Computed values

the vanadium aluminum selenide V4AlSe8 (space group F-43m, no. 216) was studied in DFT (r2SCAN), where its net magnetic moment equals 0.4 μB per atom.

The (100) face of cesium aluminum hydride CsAlH2 (space group Cmcm, no. 63) (t_film = 11.9 Å) was studied in hybrid DFT (HSE06), where its calculated band gap equals 0.7 eV.

Sb substituting for S (site 2 of 4) in In3Ga5Se4S4 (space group P1) (1 in 8) was studied in MACE-MPA-0 (machine-learned potential) (remark: doubtful: it includes the strain energy of another functional's geometry), where its substitution energy equals 1.6 eV.

Neutral interstitial Li in rubidium magnesium manganese fluoride Rb2MgMnF6 (space group Fm-3m, no. 225) (40 atoms/cell) was studied in DFT (r2SCAN) (remark: doubtful: the moment doesn't fit the electron count, so bands are partly filled on this k-mesh), where its net spin moment of the cell equals 19.51 μB and its largest spin moment on one atom equals 4.295 μB.

the strontium calcium yttrium oxide SrCa3Y2O6 (space group Cm, no. 8) was studied in DFT (PBEsol), where its volume equals 14 Å³ per atom.

Hf8Co4CuRh3 (space group I4/mmm) was studied in PET-OMat-S (machine-learned potential), where its bulk modulus equals 154 GPa.

The (11-20) face of lithium gold carbide LiAuC2 (space group P-6m2, no. 187) (t_film = 5.6 Å) was studied in hybrid DFT (HSE06), where its ionization potential equals 6.5 eV.

Within r2SCAN+D3(BJ), an ultrathin sheet of TeO3 (space group C2/m, no. 12) (2-layer) is found to have a calculated band gap of 3.2 eV. Experimentally, bulk TeO3 (VF3-type rhombohedral (phase I, beta-TeO3), R-3c) has a band gap of 3.25 eV (powder).

The (10-10) face of Ca-Ir-Sn compound CaIrSn (space group P-62m, no. 189) (t_film = 18.6 Å) was studied in MS0, where its calculated band gap equals 0.0 eV.

A neutral Zn vacancy (8-fold site) in Ca-Cu-Zn compound CaCu2Zn9 (space group P6/mmm, no. 191) (supercell size: 36 atoms, reference: pure elements) was studied in DFT-LDA (remark: doubtful: it includes the strain energy of another functional's geometry), where its formation energy equals 1.6 eV.

the Nb-Co-Pb compound NbCoPb (space group F-43m, no. 216) was studied in DFT (r2SCAN), where its volume equals 18 Å³ per atom.

Within DFT (r2SCAN), the (100) surface of ScNiC2 (space group P4/nmm) (8.3 Å film) is found to have a mean distance to the nearest neighbour of 1.740 Å, a distance between the film's outermost nuclei of 6.753 Å and a shortest distance between two atoms of 1.308 Å.

Within DFT-LDA, an ultrathin sheet of Mo2SeTe3 (space group Pm, no. 6) (3-layer) (remark: doubtful) is found to have a work function of 4.6 eV.

Within r2SCAN+D3(BJ), a sheet of TaPtS2Se2 (space group Cm) (4 layers) is found to have a density of states within about 0.2 eV of the Fermi level of 0.576 states/eV per atom.

A neutral Se vacancy (site 2 of 3) in CdHgSSe (space group P3m1, no. 156) (36 atoms/cell) was studied in sX-LDA, where its calculated widest gap near the Fermi level equals 0.794 eV and its calculated gap between filled and empty levels equals 0.794 eV.

A neutral Al interstitial in Ga4AlAs3Sb2 (space group Cm) (30-atom cell) was studied in hybrid DFT (HSE06), where its calculated widest gap near the Fermi level equals 0.361 eV and its calculated gap between filled and empty levels equals 0.000 eV.

Within HSE12+SOC, the (110) surface of BaSiF6 (space group Fm-3m) (6.0 Å film) is found to have a calculated band gap of 8.1 eV.

Within DFT (r2SCAN), the (100) surface of Mg2Zn2Al (space group P4/mbm) (16.5 Å film) is found to have a work function of 3.7 eV.

Cd incorporated on the Sn sublattice in 4H-SnS2 (substituted fraction x = 1/18) was studied in rVV10, where its substitution energy equals 1.8 eV.

A neutral O vacancy (site 1 of 2) in WPO4F (space group C2/c, no. 15) (28 atoms/cell) was studied in hybrid DFT (HSE06), where its density of states within about 0.4 eV of the Fermi level equals 0.159 states/eV per atom.

The (010) face of lithium oxide LiO (space group Pnma, no. 62) (t_film = 9.8 Å) was studied in HSE12s (remark: doubtful: it includes the strain energy of another functional's geometry), where its surface energy equals 0.6 J/m².

Within DFT (r2SCAN), cubic BaTiO3 is found to have a lattice constant a of 3.994 Å, a density of 6.078 g/cm³, a mean distance to the nearest neighbour of 2.162 Å and a mean distance from Ti to its 6 nearest neighbours of 1.997 Å. Experimentally, it has a = 4.009 Å (cubic, above 120 C) and a density of 6.017 g/cm³ (cubic, above 393 K).

The (11-20) surface of Sc4Ru2PdGa (space group R-3m) (6.8 Å film) was studied in DFT (r2SCAN), where its work function equals 3.9 eV.

Within DFT (r2SCAN), the (100) surface of BaCoRhGe2 (space group I-4m2) (6.1 Å film) is found to have a mean distance to the nearest neighbour of 2.519 Å, a distance between the film's outermost nuclei of 4.809 Å and a shortest distance between two atoms of 2.230 Å.

Within PET-OMat-S (machine-learned potential), the Rh-Pt-Ni compound RhPtNi2 (space group P4mm, no. 99) is found to have a lowest optical phonon at the zone centre (negative if imaginary) of 109.1 cm⁻¹.

Within DFT (PBEsol), Co incorporated on the Ni sublattice in Pt2Ni2GeSi (space group P4mm, no. 99) (substituted fraction x = 1/8) is found to have a density of states within about 0.4 eV of the Fermi level of 0.233 states/eV per atom.

alpha-BeO was studied in GW (G0W0@PBEsol), where its calculated widest gap near the Fermi level equals 10.26 eV and its calculated gap between filled and empty levels equals 10.26 eV. In experiments on it, the band gap is 10.4 eV.

Within DFT (r2SCAN), the (100) face of Ba-Ti-Pt compound BaTiPt (space group P4/nmm, no. 129) (t_film = 11.3 Å) is found to have a mean distance to the nearest neighbour of 2.807 Å, a distance between the film's outermost nuclei of 9.918 Å and a shortest distance between two atoms of 2.434 Å.

Within DFT (r2SCAN), the Mo-Ir-Rh-Ga compound MoIr5RhGa (space group Pmmm, no. 47) is found to have a calculated band gap of 0.0 eV.

Mn incorporated on the Ni sublattice in trirutile-type NiTa2O6 (substituted fraction x = 1/4) was studied in LDA+U+SOC, where its calculated widest gap near the Fermi level equals 1.562 eV and its calculated gap between filled and empty levels equals 1.562 eV.

Within DFT (PBEsol), the Ag-Cu compound Ag5Cu2 (space group R-3m, no. 166) is found to have a bulk modulus of 128 GPa.

Within DFT (r2SCAN), the Sr-In-Bi compound SrInBi2 (space group P4/mmm, no. 123) is found to have a lattice constant a of 5.067 Å and a lattice constant c of 4.872 Å.